{"formula": "Ca2(O2)Cl2", "sg": "C2/m, no. 12", "xc": "diffusion Monte Carlo on cohesion (with LDA's fixed nodes)", "diffusion Monte Carlo cohesive energy [eV atom⁻¹]": 4.43}
{"formula": "antiperovskite Mn3NiN", "sg": "Pm-3m, no. 221", "xc": "r2SCAN", "cell volume per atom [Å³/atom]": 11.7, "lab value": "volume = 11.74 Å³/atom (diffraction)"}
{"formula": "ZrFe3Ge2", "sg": "P63/mmc", "case": "(0001) surface", "xc": "r2SCAN", "E_vac − EF [eV]": 2.63}
{"formula": "Ti2Ta3B6", "sg": "Amm2, no. 38", "xc": "r2SCAN", "B0 [GPa]": 276}
{"formula": "Zn3In2O6", "sg": "P1, no. 1", "xc": "r2SCAN", "cell volume per atom [Å³/atom]": 12.6}
{"formula": "Pt2Se3", "sg": "R-3m, no. 166", "xc": "optB86b-vdW", "enthalpy of formation [eV atom⁻¹]": -0.34}
{"formula": "Ti3Bi", "sg": "Cmcm, no. 63", "case": "non-spin-polarized", "xc": "r2SCAN", "theoretical energy band gap [eV]": 0.00, "lab value": "Ti3Bi (phase not stated): band gap = 0 eV (a metal, no gap)"}
{"formula": "Ba10Gd3Y2Cu15O35", "sg": "Pmmm, no. 47", "xc": "r2SCAN", "B0 [GPa]": 127}
{"formula": "FeCu2Al4", "sg": "I4/mmm", "xc": "r2SCAN", "cell volume per atom [Å³/atom]": 13.9}
{"formula": "AgFe2InTe4", "sg": "I-42m", "xc": "r²SCAN+rVV10", "enthalpy of formation [eV atom⁻¹]": -0.12}
{"formula": "Y3HfN4", "sg": "Cmmm, no. 65", "xc": "the RPA on formation and cohesion (on r²SCAN's orbitals)", "RPA cohesive energy [eV atom⁻¹]": 6.69, "RPA energy of formation ΔEf [eV atom⁻¹]": -1.90}
{"formula": "cubic perovskite SrCoO3", "sg": "Pm-3m", "case": "(221) surface", "xc": "r2SCAN", "surface energy per unit area [J m-2]": 1.01}